Crystal, Symmetry, System, Functional, Remark, Result, experiment
HgNbSeS2, -, sheet, HSE06@PBE, -, theoretical band gap 2.25 eV, -
titanium dioxide (TiO2), P3221, under uniaxial strain of +1.6% in the [1-100] direction, GLLB-SC, -, CBM effective mass 1.42 m0, "unstrained TiO2 (anatase, I41/amd): electron mass = 1 m_e (approximate)"
Ga3PAs2, P3m1, -, DFT (LDA), -, theoretical band gap 0.79 eV, -
Hf3O8Zr, Amm2, under uniaxial strain of -0.8% in the [010] direction, DFT (LDA), doubtful: it includes the strain energy of another functional's geometry, strain-induced change in total energy -0.084 meV/atom, -
cesium chloride (CsCl), F-43m, -, DFT-PBEsol, -, mean atomic volume 55.9 Å³ per atom, CsCl (Pm-3m): volume = 35.04 Å³/atom (diffraction)
Ge7Si3, Imm2, -, SevenNet-l3i5 (machine-learned potential), -, lowest optical-branch frequency at the BZ center (negative for an imaginary mode) 70.89 1/cm, -
Co7Pd, Fmmm, -, PET-OMat-S (machine-learned potential), -, Voigt–Reuss–Hill shear modulus 85.32 GPa; E_Hill 220.6 GPa; ν_H 0.293; longitudinal wave speed c_L in a polycrystal 5.577 km/s; polycrystalline transverse sound velocity 3.019 km/s; Debye temperature (elastic) 444.3 K, -
EuHfKMoO6, F-43m, -, PET-OMat-S (machine-learned potential), without LO-TO splitting, maximum zone-center phonon frequency (no LO-TO splitting) 728 1/cm, -